DFT results

| Compound | Symmetry | System | Functional | Remark | Result | lab value |
|---|---|---|---|---|---|---|
| monoclinic GeSi5N8 | Pm, monoclinic | S atom occupying a N lattice site (site 1 of 8), 1 in 16 | HSE06@PBE | - | theoretical largest energy gap near the Fermi level 1.784 eV; theoretical energy separation between the highest filled and lowest empty states 1.187 eV; total magnetic moment per cell 1 μB; highest spin moment of any atom 0.193 μB | - |
| BiScAl2O6 | R3 | - | DFT-PBE | - | theoretical largest energy gap near the Fermi level 2.999 eV; theoretical energy separation between the highest filled and lowest empty states 2.999 eV | - |
| trigonal HfSn2S5Se | P3m1, trigonal | Cl atom occupying a Se lattice site, 1 in 4 | PBE+D3(BJ) | doubtful | theoretical largest energy gap near the Fermi level 0.731 eV | - |
| orthorhombic SnGeO4 | Cmmm, orthorhombic | neutral O monovacancy (next to 1 Ge and 2 Sn), 24-atom cell | optB86b-vdW | - | theoretical largest energy gap near the Fermi level 1.487 eV; theoretical energy separation between the highest filled and lowest empty states 1.487 eV | - |
| perovskite RbVF3 | - | - | DFT-PBE | - | theoretical largest energy gap near the Fermi level 1.913 eV; theoretical energy separation between the highest filled and lowest empty states 1.913 eV | - |
| tetragonal lithium fluoride | I4/mmm, tetragonal | under +0.5% of biaxial strain in the (001) plane | PBEsol+D3(BJ) | - | theoretical largest energy gap near the Fermi level 8.637 eV; theoretical energy separation between the highest filled and lowest empty states 8.637 eV | unstrained LiF (Fm-3m): band gap = 13.6 eV (direct, at zone centre) |
| trigonal LaGaTe3 | P3m1, trigonal | neutral Te interstitial, 35-atom cell | PBEsol0 | - | theoretical largest energy gap near the Fermi level 1.513 eV; theoretical energy separation between the highest filled and lowest empty states 1.513 eV | - |
| cubic Na4BrCl3 | Pm-3m, cubic | Te atom occupying a Cl lattice site, 1 in 12 | SCAN | - | theoretical largest energy gap near the Fermi level 3.565 eV; theoretical energy separation between the highest filled and lowest empty states 0.000 eV | - |
| tungsten ditelluride | - | Bi atom occupying a W lattice site in a sheet, under -0.75% of biaxial strain in its plane, 8.33% Bi | WC | - | theoretical largest energy gap near the Fermi level 0.351 eV; theoretical energy separation between the highest filled and lowest empty states 0.000 eV | - |
| InAlP2 | P-4m2 | Pb substituting for In, 1 in 8 | revPBE | - | theoretical largest energy gap near the Fermi level 0.662 eV; theoretical energy separation between the highest filled and lowest empty states 0.000 eV | Al0.5In0.5P (alloy, F-43m): smallest direct gap = 2.69 eV (film, 5 K) |
| hexagonal scandium oxysulfide | P63/mmc, hexagonal | Sn atom occupying a Sc lattice site, 1 in 12 | DFT-HSE06 | - | theoretical largest energy gap near the Fermi level 1.500 eV; theoretical energy separation between the highest filled and lowest empty states 0.000 eV | - |
| monoclinic NaCaBO3 | C2/c, monoclinic | - | rSCAN | - | theoretical largest energy gap near the Fermi level 3.919 eV; theoretical energy separation between the highest filled and lowest empty states 3.919 eV | - |
| cubic Rb4GeS4 | P-43m, cubic | neutral S monovacancy, 36-atom cell | HSE06@PBE | - | theoretical largest energy gap near the Fermi level 2.320 eV; theoretical energy separation between the highest filled and lowest empty states 2.320 eV | - |
| LiPbOI | C2/m | - | optB88-vdW | - | theoretical largest energy gap near the Fermi level 2.412 eV; theoretical energy separation between the highest filled and lowest empty states 2.412 eV | - |
| trigonal Zn3SSe2 | P3m1, trigonal | neutral Se antisite on the S site, 24-atom cell | revPBE+D3(BJ) | - | theoretical largest energy gap near the Fermi level 1.355 eV; theoretical energy separation between the highest filled and lowest empty states 1.355 eV | - |
| monoclinic Si3Ge3N8 | Pm, monoclinic | - | PBE0 | - | theoretical largest energy gap near the Fermi level 5.573 eV; theoretical energy separation between the highest filled and lowest empty states 5.573 eV | - |
| RbBF4 | Cmcm | - | HSE06@PBE | - | theoretical largest energy gap near the Fermi level 9.746 eV; theoretical energy separation between the highest filled and lowest empty states 9.746 eV | - |
| HfZrS2Te2 | - | neutral Te vacancy (next to 1 Hf and 2 Zr) in a sheet, 36-atom cell | DFT-HSE06 | doubtful: a hybrid seldom loses a moment, so this one has probably kept a false state from its start | theoretical largest energy gap near the Fermi level 0.532 eV; theoretical energy separation between the highest filled and lowest empty states 0.278 eV; total magnetic moment per cell 0.000 μB; highest spin moment of any atom 0.000 μB | - |
| trigonal Zn6S5Se | P3m1, trigonal | Cl atom occupying a S lattice site (site 1 of 5), 20% Cl | DFT-PBEsol | - | theoretical largest energy gap near the Fermi level 0.405 eV; theoretical energy separation between the highest filled and lowest empty states 0.000 eV | - |
| monoclinic InGaAl2P4 | Pm, monoclinic | - | revPBE+D3(BJ) | - | theoretical largest energy gap near the Fermi level 1.384 eV; theoretical energy separation between the highest filled and lowest empty states 1.384 eV | - |
| trigonal Al3AsSb2 | P3m1, trigonal | - | PBE0 | - | theoretical largest energy gap near the Fermi level 1.598 eV; theoretical energy separation between the highest filled and lowest empty states 1.598 eV | - |
| wurtzite cadmium oxide | - | Al atom occupying a Cd lattice site, under -1% of biaxial strain in the (0001) plane, 1 in 18 | DFT-r2SCAN | - | theoretical largest energy gap near the Fermi level 0.205 eV; theoretical energy separation between the highest filled and lowest empty states 0.000 eV | CdO (Fm-3m): optical gap = 2.29 eV (polycrystal, direct, Burstein-shifted, electron concentration 0.9 to 1.6e20 cm-3, photocurrent quantum yield spectra) |
| Sc2F3Br3 | - | Se atom occupying a Br lattice site in a sheet, 1 in 12 | HSE03 | - | theoretical largest energy gap near the Fermi level 2.103 eV; theoretical energy separation between the highest filled and lowest empty states 1.634 eV; total magnetic moment per cell 1 μB; highest spin moment of any atom 0.507 μB | - |
| monoclinic bismuth bromide | C2/m, monoclinic | Sn atom occupying a Bi lattice site, 1 in 8 | HSE06@PBE | - | theoretical largest energy gap near the Fermi level 1.584 eV; theoretical energy separation between the highest filled and lowest empty states 0.753 eV; total magnetic moment per cell 1 μB; highest spin moment of any atom 0.213 μB | - |
| monoclinic GeSi15 | Cm, monoclinic | - | DFT-PBE | - | theoretical largest energy gap near the Fermi level 0.268 eV; theoretical energy separation between the highest filled and lowest empty states 0.268 eV | - |
| rhombohedral ScAl2InO6 | R3, rhombohedral | neutral Al monovacancy (site 1 of 2), 40-atom cell | RPBE | - | theoretical largest energy gap near the Fermi level 3.235 eV; theoretical energy separation between the highest filled and lowest empty states 0.200 eV | - |
| trigonal TiSi5C6 | P3m1, trigonal | neutral Si antisite on the C site (site 4 of 6), 48-atom cell | HSEsol | - | theoretical largest energy gap near the Fermi level 0.356 eV; theoretical energy separation between the highest filled and lowest empty states 0.356 eV | - |
| cubic GeC7 | P-43m, cubic | neutral C antisite on the Ge site, 64-atom cell | mBJ | - | theoretical largest energy gap near the Fermi level 3.280 eV; theoretical energy separation between the highest filled and lowest empty states 3.280 eV | - |
| Ge2SiN4 | Fd-3m | - | DFT-r2SCAN | - | theoretical largest energy gap near the Fermi level 2.236 eV; theoretical energy separation between the highest filled and lowest empty states 2.236 eV | - |
| orthorhombic Mg3CdH5F3 | Amm2, orthorhombic | neutral H monovacancy (site 2 of 2), 24-atom cell | PBE0 | doubtful | theoretical largest energy gap near the Fermi level 1.835 eV | - |
| monoclinic Cd2Zn3S5 | Cm, monoclinic | - | DFT-PBE | - | theoretical largest energy gap near the Fermi level 1.301 eV; theoretical energy separation between the highest filled and lowest empty states 1.301 eV | - |
| monoclinic sodium bismuth titanate | C2/m, monoclinic | F atom occupying an O lattice site (3-fold site), 1 in 18 | HSE06+D3(BJ)-ATM | - | theoretical largest energy gap near the Fermi level 2.872 eV; theoretical energy separation between the highest filled and lowest empty states 1.157 eV; total magnetic moment per cell 1 μB; highest spin moment of any atom 0.128 μB | undoped Na0.5Bi0.5TiO3 (alloy, R3c): optical gap = 3.03 eV (ceramic, direct-gap Tauc plot, UV-visible Tauc plot) |